MnPbBr2I2 (C2/m), keeping the PbCdBr2I2 lattice | r²SCAN+rVV10 | magnetization M: 0.83 μB/atom
Ti3Ta2C2N3 (P-6m2) | DFT-PBEsol | magnetization M: 0.03 μB/atom
CoZnP2O7 (P1) | PBEsol+U | magnetization M: 0.27 μB/atom
Ni2RhTi (I4/mmm), keeping the TiRhCu2 lattice | SCAN+rVV10 | magnetization M: 0.28 μB/atom
Ni4PtPdFe2B4 (Amm2) | DFT-PBEsol | magnetization M: 0.31 μB/atom
CuMn3 (Pm-3m) | optB86b-vdW | magnetization M: 0.35 μB/atom
tetragonal Heusler CoRh2Sb | DFT-PBEsol | magnetization M: 0.51 μB/atom; vs experiment: saturation moment per atom 0.65 μB (tetragonal D0_22 Heusler, single crystal, 2 K, magnetometry)
Mn2Ba3O5 (Immm) | HISS (remark: not the ground state) | magnetization M: 0.66 μB/atom
V2MgCl6 (C2/m) | HSE06+D3(BJ) (remark: not the ground state) | magnetization M: 0.67 μB/atom
GaInMo2O6 (Pm) | BEEF-vdW | magnetization M: 0.39 μB/atom
RuAg3 (P-6m2) | BEEF-vdW (remark: doubtful) | magnetization M: 0.31 μB/atom
Ni2In-type CoMnGe | DFT (r2SCAN) | magnetization M: 1.44 μB/atom; vs experiment: saturation moment per atom 0.9 μB (Ni2In type)